Simulation summary

When InPbS₃ (P-31m) is calculated with rVV10, the average volume per atom is 29 Å³ per atom.
When NbV₂Mo₃ (C2/m) is calculated with LDA, the average volume per atom is 15 Å³ per atom.
We ran r²SCAN on B2 CoGa (Pm-3m) (+1% uniaxial strain along [001]) and found that its average volume per atom is 12 Å³ per atom. Measurements on unstrained CoGa (Pm-3m) find a volume of 11.98 Å³/atom (diffraction).
When La₃Zn₂Ge (P4/mmm) is calculated with SevenNet-l3i5 (machine-learned potential), the average volume per atom is 27 Å³ per atom.
We ran LDA on ordered Cd₀.₅Hg₀.₅S (P-4m2) (P = 8 GPa) and found that its average volume per atom is 22 Å³ per atom.
We ran r²SCAN+D4 on K₂Ba₂BiSb (P-4m2) (superlattice with 1/1 periodicity) and found that its average volume per atom is 47 Å³ per atom.
We ran rev-vdW-DF2 on CsIn₃Br₄ (Cmmm) and found that its average volume per atom is 39 Å³ per atom.
When Ti3S3Se2Te (R3) (+2.4% uniaxial strain along [0001]) is calculated with rVV10, the average volume per atom is 23 Å³ per atom.
When Ga6N5As (P31m) is calculated with PBEsol, the average volume per atom is 13 Å³ per atom.
We ran AM05 on ordered Ga₀.₄Al₀.₆As₀.₄Sb₀.₆ (R3m) (P = 1.5 GPa) and found that its average volume per atom is 26 Å³ per atom.
We ran SevenNet-l3i5 (machine-learned potential) on ordered In₀.₈Al₀.₂Sb₀.₈As₀.₂ (Imm2) and found that its average volume per atom is 34 Å³ per atom.
When Sr₃Sc₂Cu₂O₅Se₂ (I4/mmm) is calculated with r²SCAN+D3(BJ), the average volume per atom is 16 Å³ per atom.
When La3Sb2Te (P-3m1) is calculated with r²SCAN, the average volume per atom is 35 Å³ per atom.
When Sr₂MnO₂Cl₂ (I4/mmm) is calculated with r²SCAN+rVV10, the average volume per atom is 18 Å³ per atom.
When SrCa2Se3 (P-3m1) is calculated with PBEsol, the average volume per atom is 27 Å³ per atom.
We ran HSE12s+SOC on SrHfNb₂O₈ (C2/m) and found that its average volume per atom is 17 Å³ per atom.
We ran PBEsol on LaPtAs (I4₁md) and found that its average volume per atom is 22 Å³ per atom.
We ran WC on Sn₂PbO₆ (Cm) and found that its average volume per atom is 14 Å³ per atom.
When Zr3Zn (Pm-3n) is calculated with PBEsol, the average volume per atom is 20 Å³ per atom.
When Sn (Fmmm) is calculated with HSE06, the average volume per atom is 27 Å³ per atom. When Sn (I41/amd) is measured, the volume is 27.05 Å³/atom (diffraction).
When NaAlSnS₄ (I-4) is calculated with HISS, the average volume per atom is 26 Å³ per atom.
We ran r²SCAN on BaZrN₂ (P4/nmm) and found that its average volume per atom is 18 Å³ per atom.
When CaAgZn2Al (Imm2) is calculated with r²SCAN, the average volume per atom is 20 Å³ per atom.
We ran HSE06 on ordered ZnS₀.₅Se₀.₅ (I-42d) (ε_biax = -0.5% in the (110) plane) and found that its average volume per atom is 21 Å³ per atom.